First-principles data

According to DFT (PBEsol), cubic Rb2Se has an energy of formation of -1.06 eV/atom.
According to PET-OMat-S+D3(BJ) (machine-learned potential), trigonal Te has an elastic constant C44 of 35.43 GPa and a Poisson's ratio (Hill average) of 0.339. When Te (P3121) is measured, the C44 is 32.7 GPa (single crystal) and the Poisson's ratio is 0.33 (hexagonal).
At the HSE06@PBE level, body-centered tetragonal ZnO shows a calculated band gap of 2.49 eV. In the lab, ZnO (phase not stated) shows a band gap of 3.37 eV (intrinsic ZnO).
According to DFT (PBEsol), NbTiSr2O6 (I4/m) has a calculated band gap of 0.00 eV.
At the HSE06@PBE level, a nanosheet of ZrHf2S6 (C2/m) (1 layer) shows an electron affinity of 4.80 eV.
At the vdW-DF2 level, a neutral Pt vacancy (next to 3 Se and 3 Te) in Pt3Se4Te2 (P-3m1) (36-atom cell, from the pure elements) (remark: doubtful: it includes the strain energy of another functional's geometry) shows a defect formation energy of 0.38 eV.
According to DFT (r2SCAN), Al_Be in alpha-quartz BeF2 (1 in 9) has a net spin moment of the cell of 1 μB and a largest spin moment on one atom of 0.084 μB.
According to DFT (r2SCAN), the (001) surface of B1 VC (10.3 Å film) has a work function of 4.23 eV. Experiment gives VC (Fm-3m) a work function of 3.8 eV.
According to DFT (PBE), W (Pm-3n) has a volume of 16.4 Å³/atom. As measured, it has a volume of 16.42 Å³/atom (diffraction).
At the DFT (LDA) level, Bi substituting for Sn in ZrSnSe4 (P2/m) (1 in 4) (remark: doubtful) shows a density of states within about 0.4 eV of the Fermi level of 0.284 states/eV per atom.
According to DFT (r2SCAN), AlInO3 (R3c) has a hole mass (harmonic mean over directions) of 2.763 m_e.
According to MACE-MPA-0 (machine-learned potential), NbTa5C2N (P1) has a bulk modulus of 277 GPa.
According to hybrid DFT (HSE06), Ta substituting for Hf in HfTiO4 (Pmc21) (1 in 4) (remark: doubtful: the run may have ended in a false, metastable or unconverged electronic or spin state) has a calculated widest gap near the Fermi level of 4.319 eV, a calculated gap between filled and empty levels of 0.000 eV, a net spin moment of the cell of 0.000 μB and a largest spin moment on one atom of 0.082 μB. As measured, HfTiO4 (orthorhombic, Pbcn) has an optical gap of 3.42 eV (film, annealed, indirect allowed transition, XPS Hf:Ti 0.38:0.62, optical absorption).
According to DFT (PBEsol), Sn_As in CuSr2AsO6 (Fm-3m) (1 in 4) (remark: doubtful) has a substitution energy of 0.41 eV.
According to MACE-MPA-0 (machine-learned potential), the (110) surface of LaO (Fm-3m) (9.0 Å film) has a surface energy of 1.20 J/m2.
According to DFT (r2SCAN), the (110) surface of InGaP2 (Pmn21) (7.1 Å film) has a surface energy of 1.10 J/m2.
According to DFT (PBE), the (111) surface of fcc Ni (16.3 Å film) has a surface energy of 1.92 J/m2. As measured, Ni (Fm-3m) has a mean surface energy of 2.28 J/m² (solid-vapor surface).
At the optB88-vdW level, vanadium on the Hf site in AlB2-type HfB2 (P6/mmm) (1 in 8) shows a density of states within about 0.4 eV of the Fermi level of 0.170 states/eV per atom.
At the PET-OMat-S (machine-learned potential) level, Fe4Cu2PtNi (Amm2) shows a volume of 12.3 Å³/atom.
According to optB88-vdW, a (001) film of Pt2GeSi (about 7 Å thick (on the ordered crystal's own axes), with Pb for the outermost Ge) has a density of states within about 0.2 eV of the Fermi level of 0.396 states/eV per atom.
At the DFT (PBE) level, the (11-20) surface of PdAgAu2 (P-6m2) (8.7 Å film) shows a work function of 4.75 eV.
At the DFT (PBEsol) level, the (010) surface of Hf2CN (Pmmn) (9.1 Å film) shows a density of states within about 0.2 eV of the Fermi level of 0.147 states/eV per atom.
According to DFT (LDA), MoNbTa2Ti4C8 (Pm) has a calculated band gap of 0.00 eV.
At the DFT (PBE) level, the (10-10) surface of GaSe (P63/mmc) (13.3 Å film) shows a density of states within about 0.2 eV of the Fermi level of 0.358 states/eV per atom.
According to DFT (PBE), Pt2CuAl (Pmmm) (under +1% of biaxial strain in the (100) plane ({110} on the underlying tetragonal axes)) has a density of states within about 0.4 eV of the Fermi level of 0.230 states/eV per atom.
At the DFT (PBEsol) level, La3TiO6 (P-62m) shows a net moment of 0.07 μB/atom.
According to DFT (LDA), a sheet of MoSeTe (P63mc) (2 layers) (remark: doubtful) has an ionization energy of 5.71 eV.
According to DFT (r2SCAN), a nanosheet of VTaO5 (P21/m) (2 layers) has an electron affinity of 6.85 eV.
According to PBE+D3, a nanosheet of ZnMgCl4 (C2/m) (1 layer) has an ionization energy of 7.90 eV.
According to PBE+D3(BJ), orthorhombic SnCd2O4 has a calculated band gap of 0.57 eV.
According to PET-OMat-S (machine-learned potential), InAl3Y2N6 (C2/m) has an energy of formation of -1.01 eV/atom.
According to DFT (PBEsol), La substituting for Th in ThB6 (Pm-3m) (1 in 4) (remark: doubtful: the k-mesh, or the interpolation on it, may be too coarse) has a density of states within about 0.4 eV of the Fermi level of 0.224 states/eV per atom.